HSE gives Cl7Nb3Te (space group P3m1) a calculated minimum direct energy gap of 1.58 eV.
HSE gives CdCl2 (space group I41/amd) a calculated minimum direct energy gap of 4.78 eV. Experiment gives CdCl2 (R-3m) a band gap of 6.4 eV (single crystal, near-normal-incidence reflectance).